DFT results

* SrZnAsF [P4/nmm, No. 129]: PET-OMAD-S (machine-learned potential) V/N 18.7 A^3/atom
* rock-salt titanium monocarbide [Fm-3m, No. 225]: DFT-r2SCAN V/N 10.1 A^3/atom; vs experiment: volume 10.13 Å³/atom (diffraction)
* L12 ScPt<sub>3</sub> [Pm-3m, No. 221]: DFT-PBEsol V/N 15.4 A^3/atom; vs experiment: volume 15.50 Å³/atom (diffraction)
* IrCuIn<sub>2</sub> intermetallic [P4/mmm, No. 123]: DFT-r2SCAN V/N 16.8 A^3/atom
* Hf<sub>2</sub>Pd intermetallic [I4/mmm, No. 139], (001) plane strained biaxially by +1%: DFT-PBEsol V/N 19.0 A^3/atom; vs experiment: unstrained Hf2Pd (I4/mmm): volume 19.48 Å³/atom (diffraction)
* WRu<sub>2</sub>Al intermetallic [Fm-3m, No. 225]: DFT (LDA) V/N 13.7 A^3/atom
* chalcopyrite LGSe: PET-OMAD-S (machine-learned potential) V/N 23.0 A^3/atom; vs experiment: LiGaSe2 (Pna21): volume 22.98 Å³/atom (diffraction)
* vanadium mononitride [P-62m, No. 189]: PET-MAD-S 1.6 (machine-learned potential) V/N 9.3 A^3/atom; vs experiment: VN (Fm-3m): volume 8.79 Å³/atom (diffraction)